DFT results

When Ca1 Sb2 Zn2 (P-3m1) is measured, the volume is 25.50 Å³/atom (diffraction).
Q: What does DFT-LDA give for Ca1 Sb2 Zn2 in #164?
A: The volume is 24 Å³/atom.

Q: What does MACE-MPA-0 (machine-learned potential) give for SrSnP in P4/nmm?
A: The volume is 29 Å³/atom.